Within SevenNet-0 (machine-learned potential), Sr2SnRuO6 (space group I4/m) is found to have an average volume per atom of 13.3 Å^3/atom.
Within PBEsol, Cd2SO (space group P4/mmm) is found to have an average volume per atom of 16.4 Å^3/atom.
Within PBEsol, ScGa2AlO6 (space group P4/mmm) (at 9 GPa) is found to have an average volume per atom of 10.7 Å^3/atom.
Zn2PCl (space group P-4m2) was studied in LDA, where its average volume per atom equals 23.1 Å^3/atom.
ordered Hg0.25Zn0.75S (space group P3m1) was studied in r²SCAN, where its average volume per atom equals 21.0 Å^3/atom.
Sc6BiSb (space group P-6m2) was studied in RPBE, where its average volume per atom equals 24.0 Å^3/atom.
AlInN2 (space group R-3m) (+2.25% uniaxial strain along [0001]) was studied in LDA, where its average volume per atom equals 10.4 Å^3/atom.
Experimentally, unstrained ZrCl4 (P2/c) has a volume of 27.82 Å³/atom (diffraction). Within PET-MAD-S 1.6+D3(BJ) (machine-learned potential), ZrCl4 (space group P2/c) (+1.2% biaxial strain in the (010) plane) is found to have an average volume per atom of 27.8 Å^3/atom.
Experimentally, unstrained AlCu (C2/m) has a volume of 14.03 Å³/atom (diffraction). η2-AlCu (space group C2/m) (+2.4% biaxial strain in the (100) plane) was studied in EAM (force field), where its average volume per atom equals 13.7 Å^3/atom.
Within PET-OMat-S (machine-learned potential), In3Ga2Sb4As (space group Imm2) is found to have an average volume per atom of 32.5 Å^3/atom.
Within SevenNet-0 (machine-learned potential), Eu2OSe (space group R-3m) is found to have an average volume per atom of 22.3 Å^3/atom.
Within PET-OMat-S (machine-learned potential), HfZr2N3 (space group C2/m) is found to have an average volume per atom of 12.0 Å^3/atom.
Within PBE, B2 ruthenium monosilicide is found to have an average volume per atom of 12.7 Å^3/atom.
Within PBEsol, TiTaSiGe (space group Pmmm) is found to have an average volume per atom of 15.5 Å^3/atom.
Within PBEsol, NiCu (space group Amm2) is found to have an average volume per atom of 10.8 Å^3/atom.
CdSn2GeO4 (space group Cm) (at 3 GPa) was studied in rev-vdW-DF2, where its average volume per atom equals 15.1 Å^3/atom.